Calculated properties

## P6 Sn2 Sr5 in #55
Boltzmann equation in r2SCAN+rVV10 results
r2SCAN BTE coherent share of κ_lat at room temperature: 5.45 %
ratio of largest to smallest principal lattice thermal conductivity at room temperature from the phonon Boltzmann equation at the r²SCAN level: 2.01
lowest principal lattice thermal conductivity at room temperature from the phonon Boltzmann equation with r2SCAN force constants: 2.31 W/(m·K)
average phonon linewidth-to-frequency ratio at room temperature from the Boltzmann transport equation with r2SCAN: 1.48 %
r2SCAN BTE lattice thermal conductivity at room temperature, averaged over x, y and z: 3.10 W/(m·K)

## Ge1 O2 in #162
r2SCAN+U results
V/N: 9.1 A^3/atom
measured: Ge1 O2 (P42/mnm): volume 9.22 Å³/atom (diffraction)